Cs2NbPAs in Immm, No. 71 / SevenNet-l3i5 (machine-learned potential) (remark: doubtful: it relaxed to a cell whose proportions differ from the given one's by over 8%; without LO-TO splitting) / highest-frequency Γ mode without LO–TO splitting: 266 cm^-1
RePC in Pmm2 / revTPSS / density of states N(E) averaged over approximately EF ± 0.2 eV: 0.330 states/eV per atom
Si (elemental silicon) in Ia-3, No. 206 / GFN1-xTB (tight binding) / average volume per atom: 20 Å3/atom [measured: volume 18.26 Å³/atom (diffraction)]
NiAs-type CrSb in P63/mmc, spins alternating (10-10) planes / SCAN / computed bandgap energy: 0.0 eV [measured: CrSb (P63/mmc): band gap 0 eV (metallic, no gap)]
TaNb2W3C5 in Cm, No. 8 / DFT-r2SCAN / lattice constant a: 5.417 Å / b-axis length: 9.405 Å / lattice parameter c: 5.368 Å / mass density: 12.66 g/cm^3 / average nearest-neighbor distance: 2.121 Å / conventional-cell β: 110.2 °
rock-salt indium monoantimonide in Fm-3m, No. 225 / r²SCAN+SOC / bulk elastic modulus: 54 GPa [measured: InSb (zincblende, F-43m): bulk modulus 47.4 GPa]
wurtzite gallium mononitride in P63mc, No. 186 / LAK / computed lowest direct bandgap: 2.487 eV [measured: band gap 3.45 eV (298 K, direct)]
Sn3S2Se4, 2D slab, +1.6% biaxial strain in its plane / DFT-r2SCAN (remark: doubtful) / VBM depth below vacuum: 6.5 eV
ZrPCl in P3m1, No. 156, +2.4% biaxial strain in the (0001) plane, other dimensions held / GW (G0W0@PBE) / computed lowest direct bandgap: 2.715 eV
HfWO4 in Pmn21, No. 31, +2.4% biaxial strain in the (001) plane / DFT-PBE / lattice constant a: 3.108 Å / b-axis length: 10.05 Å / lattice parameter c: 4.753 Å / mass density: 9.533 g/cm^3 / average nearest-neighbor distance: 2.032 Å / shortest Hf–neighbor distance in the first coordination shell: 2.067 Å
ordered In0.25Ga0.25Al0.5Sb in Pmm2, No. 25 / DFT-PBEsol / average volume per atom: 30 Å3/atom
SnReS2Te2 in Pmn21 / r²SCAN+D3(BJ) / mass density: 6.988 g/cm^3 / average nearest-neighbor distance: 2.523 Å / lattice constant a: 3.406 Å / b-axis length: 7.062 Å / lattice parameter c: 12.33 Å / Sn-site bond length averaged over the 8 nearest neighbours: 2.957 Å
TiSi3O8 in C2/m, No. 12 / DFT-PBEsol / E_form: -2.8 eV atom⁻¹
Ag2Hg in P6/mmm, No. 191 / DFT-PBEsol / E_form: 0.1 eV atom⁻¹
TaN (tantalum(III) nitride) in P63/mmc, No. 194 / r²SCAN+rVV10 / density of states N(E) averaged over approximately EF ± 0.2 eV: 0.237 states/eV per atom
Mg2CdZnO4 in P4/mmm / DFT-PBEsol / lowest zone-center optical phonon frequency (negative if imaginary): 111.2 cm^-1
La3Si2F in P-4m2, No. 115 / DFT-PBEsol / computed bandgap energy: 0.0 eV
Zn2CrGe2 in Imm2 / DFT-PBEsol / density of states N(E) averaged over approximately EF ± 0.2 eV: 0.357 states/eV per atom / DOS spin polarization near EF: -26.29 % / maximum atom-resolved spin moment: 1.989 μ_B
siderite (FeCO3) in R-3c, -0.8% biaxial strain in the (0001) plane / DFT-PBE / magnetic moment: 0.8 Bohr magnetons per atom
MgCdZnO3 in Imm2, No. 44, -1.5% uniaxial strain along [100] / DFT-PBE (remark: doubtful) / εs: 10
ordered Mg0.5Cd0.5Se in R3m, No. 160, on the lattice of MgZnSe2 / MACE-MPA-0 (machine-learned potential) (remark: without LO-TO splitting) / highest-frequency Γ mode without LO–TO splitting: 310 cm^-1
IrRh2Al3 in C2/m, No. 12, -1.2% biaxial strain in the (001) plane / DFT-PBEsol / average volume per atom: 13 Å3/atom
CrMn3Ge4 in R3 / DFT-PBE / magnetic moment: 0.9 Bohr magnetons per atom
Al3As2Sb in P3m1, -1.5% biaxial strain in the (11-20) plane / DFT-PBE (remark: without LO-TO splitting) / highest-frequency Γ mode without LO–TO splitting: 369 cm^-1
ZnSiN2 (zinc silicon nitride) in R3m, No. 160 / DFT-PBE / hole conductivity effective mass (directional harmonic mean): 0.527 m₀ / Hill shear modulus: 90.24 GPa / aggregate Young's modulus Y (VRH): 229.6 GPa / C11: 313.3 GPa / C12: 109.8 GPa
Li2Au3F6 in C2/m, No. 12 / SevenNet-l3i5 (machine-learned potential) / E_form: -1.4 eV atom⁻¹
B2PN in P-4m2, No. 115 / DFT-PBEsol / lattice constant a: 2.886 Å / lattice parameter c: 4.134 Å / mass density: 3.212 g/cm^3 / average nearest-neighbor distance: 1.728 Å / shortest N–neighbor distance in the first coordination shell: 1.675 Å / longest N–neighbour distance in the first coordination sphere: 1.675 Å
PtNiAl3 in P3m1, No. 156, +3% biaxial strain in the (0001) plane / DFT-PBE / average volume per atom: 16 Å3/atom
Bi3Sb2Te5 in R-3m, No. 166, +2% uniaxial strain along [0001] / DFT-PBEsol / lattice constant a: 4.706 Å / lattice parameter c: 48.96 Å / mass density: 8.003 g/cm^3 / average nearest-neighbor distance: 3.158 Å / shortest Te–neighbor distance in the first coordination shell: 3.119 Å / longest Te–neighbour distance in the first coordination sphere: 3.215 Å
Ta2WMoSe8 in Pmm2, +3.6% biaxial strain in the (010) plane / AM05 (remark: doubtful) / density of states N(E) averaged over approximately EF ± 0.4 eV: 0.462 states/eV per atom
BaCaTi2O6 in P4/mmm, +1.5% biaxial strain in the (110) plane / DFT-r2SCAN / computed bandgap energy: 2.1 eV
WMoO6 in P21 / DFT-r2SCAN (remark: doubtful: it includes the strain energy of another functional's geometry) / E_form: -2.2 eV atom⁻¹